compound; symmetry; theory; volume [Å³ per atom]; experimental value
tetragonal BaBiS2F; P4/nmm; PET-MAD-S 1.6+D3(BJ) (machine-learned potential); 24.5; -
tetragonal Mn2IrPtSn2 intermetallic; P-4m2; r2SCAN+rVV10; 19.5; -
rhombohedral BaIn2O4 (barium indium oxide); R-3m; MACE-MPA-0 (machine-learned potential); 17.8; BaIn2O4 (P21/c): volume 14.68 Å³/atom (diffraction)
hexagonal TaNb3C2N2; P-6m2; DFT (PBEsol); 10.7; -
thoreaulite (Ta2SnO6); -; r2SCAN+D3(BJ); 12.8; Ta2SnO6 (Cc): volume 12.85 Å³/atom (diffraction)
tetragonal CdF2 (cadmium fluoride); P42/mnm; r2SCAN+SOC; 15.3; CdF2 (Fm-3m): volume 13.03 Å³/atom (diffraction)
monoclinic HfTaS2Se2; C2/m; r2SCAN+rVV10+SOC; 22.3; -
orthorhombic SrAlGaS4 (strontium aluminum gallium sulfide); I222; PET-OMat-S (machine-learned potential); 24.2; -
hexagonal NaO (sodium oxide); P-6m2; MACE-MPA-0+D3(BJ) (machine-learned potential); 13.2; NaO (P-62m): volume 12.40 Å³/atom (diffraction)
FePdPt3; Cm; DFT (PBEsol); 14.4; -
rhombohedral Ba2PdSe (barium palladium selenide); R-3m; DFT (r2SCAN); 35.7; -
cubic TaMoNiAl intermetallic; F-43m; DFT (r2SCAN); 14.7; -
monoclinic Hg5S3Se2; C2; DFT (PBEsol); 26.7; -
tetragonal Sr2Si2S5O; I4/mmm; SevenNet-l3i5 (machine-learned potential); 18.8; -
monoclinic Co8C3N; C2/m; PET-OMat-S (machine-learned potential); 9.1; -
monoclinic Pt3S3TeSe2; Cm; DFT-LDA; 19.7; -
monoclinic In2Ga3BAs6; Pm; DFT-LDA; 22.2; -
tetragonal MgCd3S4 (magnesium cadmium sulfide); P-4m2; DFT (r2SCAN); 24.7; -
BaPd2Ge; P63/mmc; DFT (r2SCAN); 23.6; -
Al3Ga2NP4; P1; hybrid DFT (HSE06); 17.9; -
orthorhombic AuSnBi2 intermetallic; Pmmn; PET-OMat-S (machine-learned potential); 30.3; -
rhombohedral CaCu3Si3GeO12; R-3; MACE-MPA-0 (machine-learned potential); 9.0; -
hexagonal VMo3N4 (vanadium molybdenum nitride); P-6m2; PET-OMAD-S (machine-learned potential); 9.5; -
Y6Al2N; Fm-3m; DFT (r2SCAN); 24.6; -
tetragonal NbAgGe2 (niobium silver germanide); P4/nmm; DFT (r2SCAN); 16.8; -
BaCuSO; Pmmm; DFT (PBEsol); 19.5; -
monoclinic BeZn4Te5 (beryllium zinc telluride); Cm; revTPSS; 27.1; -
monoclinic Zr4Ir3Co intermetallic; Pm; r2SCAN+rVV10; 17.7; -
tetragonal Cs4Rb4Te3Se; I4mm; DFT (PBEsol); 50.9; -
tetragonal RbNa2TaSe4 (rubidium sodium tantalum selenide); I-42m; r2SCAN+D3(BJ); 30.8; -
trigonal LaGa2SiGe; P3m1; PET-OMat-S (machine-learned potential); 22.7; -
monoclinic Ga2AlInSe6 (gallium aluminum indium selenide); Cm; SevenNet-0+D3(BJ) (machine-learned potential); 24.1; -